compound & space group & method & result & observed \\
\hline
trigonal YAlTeO6 & P312, #149 & PBEsol, Reuss's bound at 300 K & Reuss-averaged bulk modulus at 300 K (PBEsol) 151 GPa & - \\
Y2Cu5Be12 & R3m & GGA-PBE & theoretical density 4.70 g/cm3; formation energy with respect to competing phases 41 meV/atom; E_coh per atom 3.88 eV atom⁻¹; DOS at the Fermi level 0.39 per eV per atom & - \\
Ba2RhIrN2 & P42/mnm & r²SCAN+rVV10 & mean atomic volume 20 Å³ per atom & - \\
CaCdSi2O6 & C2/c & r²SCAN & modulus of elasticity in shear 46 GPa; Young modulus 119 GPa & - \\
Cs2CoMnS4 & Imm2 & r²SCAN & maximum on-site magnetic moment 3.14 μ_B; saturation magnetisation μ_0M_s 0.00 T; energy of the lowest non-ferromagnetic order relative to the ferromagnetic state -315 meV per magnetic atom & - \\
TaON & I41md & r²SCAN & mean atomic volume 13 Å³ per atom & TaON (P21/c): volume = 10.66 Å³/atom (diffraction) \\
orthorhombic LaGdCu7 & Cmc2_1, #36 & GGA-PBE & incompressibility 90 GPa & - \\
Sr2ZrCl8 & C2/c & r²SCAN+rVV10 & mean atomic volume 29 Å³ per atom & - \\